Simulation summary

Mo6O24Zn7 in P-1 by r2SCAN+U => maximum local moment m_max 0.43 μB, magnetic polarization J 0.00 T, energy by which FM order is favored over the best competing order -7 meV per magnetic atom
AgGdGe in P-62m by DFT-r2SCAN (remark: the magnetic order is undecided) => maximum local moment m_max 7.10 μB, magnetic polarization J 0.00 T, magnitude of the spin polarisation P at the Fermi energy 0.00 %, energy by which FM order is favored over the best competing order -11 meV per magnetic atom
BiO4Ru in P2_1/c by DFT-r2SCAN => maximum local moment m_max 1.26 μB, magnetic polarization J 0.00 T, energy by which FM order is favored over the best competing order -162 meV per magnetic atom
ZrV15P64 in C2 by DFT-r2SCAN => maximum local moment m_max 1.67 μB, magnetic polarization J 0.01 T
F6NbRb2 in P-3m1 by DFT-r2SCAN => maximum local moment m_max 0.48 μB, magnetic polarization J 0.00 T, energy by which FM order is favored over the best competing order -2 meV per magnetic atom
Mn2Al2B in Cmcm by DFT-r2SCAN => maximum local moment m_max 3.09 μB, magnetic polarization J 0.00 T, magnitude of the spin polarisation P at the Fermi energy 0.00 %, energy by which FM order is favored over the best competing order -22.4 meV per magnetic atom
WSb3C8N8H20F24 in P1 by r2SCAN+rVV10 (remark: the magnetic order is undecided) => maximum local moment m_max 0.43 μB, magnetic polarization J 0.02 T, energy by which FM order is favored over the best competing order 0.0 meV per magnetic atom
Co12Ga3Ge in R-3m by DFT-r2SCAN => maximum local moment m_max 2.16 μB, magnetic polarization J 1.25 T, magnitude of the spin polarisation P at the Fermi energy 60 %, energy by which FM order is favored over the best competing order 41 meV per magnetic atom
AlCo2Fe2 in I4/mmm by DFT-r2SCAN (remark: the magnetic order is undecided) => maximum local moment m_max 2.94 μB, magnetic polarization J 1.57 T, magnitude of the spin polarisation P at the Fermi energy 1 %, energy by which FM order is favored over the best competing order 1 meV per magnetic atom
FeNdRu in Imma by r2SCAN+rVV10 (remark: 4f moments left out; the magnetic order is undecided) => maximum local moment m_max 2.88 μB, magnetic polarization J 0.62 T, magnitude of the spin polarisation P at the Fermi energy 31 %, energy by which FM order is favored over the best competing order 3 meV per magnetic atom
LiMnO2 in Pmmn by DFT-HSE06 => maximum local moment m_max 3.25 μB, magnetic polarization J 0.00 T, energy by which FM order is favored over the best competing order -94 meV per magnetic atom [observed: ordered moment 3.69 μB (for Mn, at 11 K, by neutron diffraction, on a powder)]
pyrochlore Ca2Ir2O7 by DFT-r2SCAN => maximum local moment m_max 0.19 μB, magnetic polarization J 0.08 T, magnitude of the spin polarisation P at the Fermi energy 51 %, energy by which FM order is favored over the best competing order 4 meV per magnetic atom
Sc3Se in Pnma by r2SCAN+rVV10 => maximum local moment m_max 0.23 μB, magnetic polarization J 0.00 T, magnitude of the spin polarisation P at the Fermi energy 0.00 %, energy by which FM order is favored over the best competing order -17 meV per magnetic atom
Nb2Se4V in C2/m by r2SCAN+rVV10 => maximum local moment m_max 2.08 μB, magnetic polarization J 0.00 T, magnitude of the spin polarisation P at the Fermi energy 0.00 %, energy by which FM order is favored over the best competing order -37 meV per magnetic atom
CrF6In3 in R-3 by r2SCAN+U (remark: the magnetic order is undecided) => maximum local moment m_max 2.44 μB, magnetic polarization J 0.21 T, energy by which FM order is favored over the best competing order 0.0 meV per magnetic atom
NaO6Sn2V in P2_1/c by r2SCAN+U => maximum local moment m_max 1.49 μB, magnetic polarization J 0.00 T, energy by which FM order is favored over the best competing order -2 meV per magnetic atom
Gd2Ni2Zn in Immm by DFT-r2SCAN => maximum local moment m_max 7.13 μB, magnetic polarization J 0.00 T, magnitude of the spin polarisation P at the Fermi energy 0.00 %, energy by which FM order is favored over the best competing order -15 meV per magnetic atom
Be8MoP16Si3Sn4 in I-4 by HSEsol => maximum local moment m_max 1.16 μB, magnetic polarization J 0.00 T
Ge2Mn2Nd in I4/mmm by DFT-r2SCAN (remark: 4f moments left out) => maximum local moment m_max 3.64 μB, magnetic polarization J 0.00 T, magnitude of the spin polarisation P at the Fermi energy 0.00 %, energy by which FM order is favored over the best competing order -76 meV per magnetic atom [observed: ordered moment 2.7 μB (for Mn, 2 K, neutron diffraction), saturation moment per atom 1.2 μB (ThCr2Si2 type, powder, 4.2 K, at 20 kOe, Faraday method)]
Ag2CuCoO4 in P2/m by PBE0 => maximum local moment m_max 1.08 μB, magnetic polarization J 0.26 T
IrMnO4 in Cmmm by DFT-r2SCAN => maximum local moment m_max 2.71 μB, magnetic polarization J 0.40 T, magnitude of the spin polarisation P at the Fermi energy 65 %, energy by which FM order is favored over the best competing order 17 meV per magnetic atom
Co3Al3Si in R-3m by DFT-r2SCAN => maximum local moment m_max 0.51 μB, magnetic polarization J 0.19 T, magnitude of the spin polarisation P at the Fermi energy 20 %, energy by which FM order is favored over the best competing order 12 meV per magnetic atom
Ag2O9P3 in P6_3/mcm by DFT-r2SCAN => maximum local moment m_max 0.29 μB, magnetic polarization J 0.06 T, magnitude of the spin polarisation P at the Fermi energy 96 %, energy by which FM order is favored over the best competing order 13 meV per magnetic atom
AgCs3Eu4Mo8O32 in C2 by DFT-r2SCAN (remark: the magnetic order is undecided) => maximum local moment m_max 5.95 μB, magnetic polarization J 0.35 T, energy by which FM order is favored over the best competing order 0.0 meV per magnetic atom
Y16WMo15O48 in P-1 by r2SCAN+U => maximum local moment m_max 1.67 μB, magnetic polarization J 0.00 T, energy by which FM order is favored over the best competing order -61 meV per magnetic atom
TiIr in Pm-3m by r2SCAN+rVV10 => maximum local moment m_max 0.46 μB, magnetic polarization J 0.27 T, magnitude of the spin polarisation P at the Fermi energy 57 %, energy by which FM order is favored over the best competing order 18.7 meV per magnetic atom
Mg3Sc4 in I4/mmm by r2SCAN+rVV10 (remark: the magnetic order is undecided) => maximum local moment m_max 0.39 μB, magnetic polarization J 0.00 T, magnitude of the spin polarisation P at the Fermi energy 0.00 %, energy by which FM order is favored over the best competing order -1 meV per magnetic atom
MnFe4Si3 in Amm2 by DFT-r2SCAN (remark: the magnetic order is undecided) => maximum local moment m_max 3.17 μB, magnetic polarization J 1.32 T, magnitude of the spin polarisation P at the Fermi energy 54 %, energy by which FM order is favored over the best competing order 1 meV per magnetic atom [observed: MnFe4Si3 (alloy, P63/mcm): saturation moment per atom 0.9523 μB (20 K, vibrating-sample magnetometry)]
Li3O10V5 in P1 by r2SCAN+U (remark: the magnetic order is undecided) => maximum local moment m_max 1.46 μB, magnetic polarization J 0.00 T, energy by which FM order is favored over the best competing order 0.0 meV per magnetic atom
As3Sc10Se3 in P-62m by DFT-r2SCAN => maximum local moment m_max 0.27 μB, magnetic polarization J 0.00 T, magnitude of the spin polarisation P at the Fermi energy 0.00 %, energy by which FM order is favored over the best competing order -16 meV per magnetic atom
As2CoMgO7 in P1 by r2SCAN+U => maximum local moment m_max 2.60 μB, magnetic polarization J 0.00 T, energy by which FM order is favored over the best competing order -1 meV per magnetic atom
manganese bismuth telluride (Bi2MnTe4) in R-3m by optB88-vdW => maximum local moment m_max 4.24 μB, magnetic polarization J 0.00 T, energy by which FM order is favored over the best competing order -18 meV per magnetic atom [observed: ordered moment 4.04 μB (for Mn, 10 K, neutron powder diffraction)]